rock-salt SrSe (space group Fm-3m), on the r2SCAN+rVV10 structure by r²SCAN+rVV10 with independent particles and G0W0's gap -> electronic permittivity 4.26; vs observed: electronic permittivity = 4.8 (rock-salt)
V6O13 (space group C2/m, monoclinic) by HSE -> spin moment of V 0.82 μB, spin moment of O 0.23 μB
DyFeO3 (space group Pnma, orthorhombic) by GGA-PBE (remark: in its own antiferromagnetic order; 4f moments left out) -> net moment 0.00 μB/atom
bunsenite (NiO) by vdW-DF2 (remark: in its own antiferromagnetic order) -> net moment 0.00 μB/atom
Pb3Bi2S6 (space group Cmcm, orthorhombic) by vdW-DF-cx -> bulk modulus 56 GPa
Si by MS2 (remark: without LO-TO splitting) -> top optical phonon 536 cm-1; vs observed: highest zone-centre phonon = 520 cm⁻¹ (Raman scattering)
Heusler Pd2ZrIn by optB86b-vdW -> lattice constant a 6.574 Å; vs observed: a = 6.553 Å (polycrystal, powder X-ray diffraction)
BaFe12O19 (space group P63/mmc, hexagonal) by r²SCAN0 -> calculated least direct gap 4.53 eV
Ru2MnGe (space group Fm-3m) by RPBE -> energy of formation -0.26 eV/atom
CsCl-type CsI by HSE -> calculated least direct gap 4.80 eV; vs observed: band gap = 6.2 eV
Th3P4-type Hf3N4 by r²SCAN+D3 -> lattice constant a 6.682 Å; vs observed: a = 6.702 Å (powder)
Tl3CuNb2Se12 (space group P21/c, monoclinic) by optB86b-vdW -> energy of formation -0.45 eV/atom